Calculated properties

ZnGeO3 (Pnma)
functional: N12-SX
theoretical widest gap in the density of states around E_F: 4.224 eV
theoretical HOMO-LUMO gap: 4.224 eV

tetragonal Mg2CdZn2O5 (No. 119), Li_Cd defect, on 1 of 5 sublattice sites
functional: DFT (PBEsol)
theoretical widest gap in the density of states around E_F: 1.461 eV
theoretical HOMO-LUMO gap: 0.000 eV

triclinic PtSi3P2 (No. 1), B_Si defect (site 1 of 6), x_B = 8.33%
functional: HSE06 hybrid DFT
theoretical widest gap in the density of states around E_F: 0.819 eV
theoretical HOMO-LUMO gap: 0.000 eV

tetragonal Ba3SiO5 (No. 140)
functional: GW (G₀W₀@r²SCAN)
theoretical widest gap in the density of states around E_F: 5.100 eV
theoretical HOMO-LUMO gap: 5.100 eV

trigonal CdHg3Zn4S8 (No. 156), v_Zn^{0} defect (site 4 of 4), 48-atom simulation cell
functional: r²SCAN0
remark: doubtful: the run may have ended in a false, metastable or unconverged electronic or spin state
theoretical widest gap in the density of states around E_F: 1.270 eV
total spin magnetic moment of the cell: 0.000 Bohr magnetons
maximum local spin moment: 0.073 Bohr magnetons

orthorhombic AgHgSI (No. 19)
functional: HSE06 hybrid DFT
theoretical widest gap in the density of states around E_F: 2.552 eV
theoretical HOMO-LUMO gap: 2.552 eV

monoclinic In4TeS3 (No. 6), Sb_Te defect, on 1 of 4 sublattice sites
functional: r2SCAN meta-GGA
theoretical widest gap in the density of states around E_F: 1.004 eV
theoretical HOMO-LUMO gap: 0.000 eV

monoclinic Y3ScIn4N8 (No. 8), v_N^{0} defect (next to 4 In and 2 Y), 32-atom simulation cell
functional: HSE06 hybrid DFT
theoretical widest gap in the density of states around E_F: 0.230 eV
theoretical HOMO-LUMO gap: 0.000 eV

orthorhombic Cd5ZnS4Se2 (No. 25), v_S^{0} defect (site 2 of 3), 24-atom simulation cell
functional: HSE06 hybrid DFT
theoretical widest gap in the density of states around E_F: 1.782 eV
theoretical HOMO-LUMO gap: 1.782 eV

Sr2Sb2O7 weberite
functional: r²SCAN+rVV10
theoretical widest gap in the density of states around E_F: 2.341 eV
theoretical HOMO-LUMO gap: 2.341 eV
observed: band gap = 4.0 eV (weberite)

tetragonal SiS2 (I-42d), Cr substituting for Si, 1 in 8
functional: DFT (PBEsol)
theoretical widest gap in the density of states around E_F: 1.329 eV
theoretical HOMO-LUMO gap: 0.000 eV

orthorhombic LaAuSTe (No. 57), v_Au^{0} defect, 32-atom simulation cell
functional: HSE06 hybrid DFT
theoretical widest gap in the density of states around E_F: 1.191 eV
theoretical HOMO-LUMO gap: 0.000 eV

Ba2CuBiO6 (I4/mmm), Au substituting for Cu, 1 in 4
functional: HSE06 hybrid DFT
theoretical widest gap in the density of states around E_F: 0.204 eV
theoretical HOMO-LUMO gap: 0.131 eV

cubic RbVN2 (No. 227), Nb_V defect, x_Nb = 6.25%
functional: DSH
remark: doubtful: the k-mesh, or the interpolation on it, may be too coarse
theoretical widest gap in the density of states around E_F: 1.444 eV
theoretical HOMO-LUMO gap: 1.444 eV

triclinic K2Cu3Ge5O14 (No. 2)
functional: HSE06 hybrid DFT
theoretical widest gap in the density of states around E_F: 3.531 eV
theoretical HOMO-LUMO gap: 3.531 eV
maximum local spin moment: 0.759 Bohr magnetons

alpha-Ge3N4, Na_Ge defect (site 2 of 2), on 1 of 12 sublattice sites
functional: DFT-LDA
remark: doubtful: the moment doesn't fit the electron count, so bands are partly filled on this k-mesh
theoretical widest gap in the density of states around E_F: 1.391 eV
theoretical HOMO-LUMO gap: 0.000 eV

Ag2SbAlS4 (P1), Se substituting for S (site 3 of 4), 1 in 16
functional: DFT (PBEsol)
theoretical widest gap in the density of states around E_F: 1.071 eV
theoretical HOMO-LUMO gap: 1.071 eV

orthorhombic MgSiN2, Ru_Si defect, on 1 of 8 sublattice sites
functional: GW (G₀W₀@r²SCAN)
theoretical widest gap in the density of states around E_F: 2.337 eV
theoretical HOMO-LUMO gap: 2.337 eV
observed: undoped MgSiN2 (wurtzite-type superstructure, orthorhombic, Pna21): band gap = 5.6 eV (powder, X-ray absorption and emission spectroscopy)

hexagonal WO3 (No. 191)
functional: optB86b-vdW
theoretical widest gap in the density of states around E_F: 0.654 eV
theoretical HOMO-LUMO gap: 0.654 eV
observed: WO3 (hexagonal, P6/mmm): optical gap = 3.17 eV (nanostructure, hydrothermal nanosheet film grown with 20% ethanol, UV-Vis Tauc plot)

orthorhombic Pb5Sn3S8 (No. 25)
functional: HSE06 hybrid DFT
theoretical widest gap in the density of states around E_F: 0.390 eV
theoretical HOMO-LUMO gap: 0.390 eV

monoclinic MgCd2S3 (No. 8)
functional: RS-DDH
theoretical widest gap in the density of states around E_F: 3.273 eV
theoretical HOMO-LUMO gap: 3.273 eV

trigonal GaAl2BP4 (No. 156), v_B^{0} defect, 32-atom simulation cell
functional: DD-PBE0
remark: doubtful: the moment doesn't fit the electron count, so bands are partly filled on this k-mesh
theoretical widest gap in the density of states around E_F: 0.652 eV
theoretical HOMO-LUMO gap: 0.000 eV
total spin magnetic moment of the cell: 0.500 Bohr magnetons
maximum local spin moment: 0.118 Bohr magnetons

tetragonal Ga2S3 (No. 109), Al_Ga defect, on 1 of 16 sublattice sites
functional: DFT (PBEsol)
theoretical widest gap in the density of states around E_F: 2.521 eV
theoretical HOMO-LUMO gap: 2.521 eV
observed: undoped Ga2S3 (α, monoclinic, Cc): optical gap = 3.44 eV

wurtzite InN (No. 186), Re_In defect, on 1 of 24 sublattice sites
functional: HSE06 hybrid DFT
theoretical widest gap in the density of states around E_F: 0.623 eV
maximum local spin moment: 1.473 Bohr magnetons
observed: undoped InN (P63mc): band gap = 0.7 eV (300 K, direct)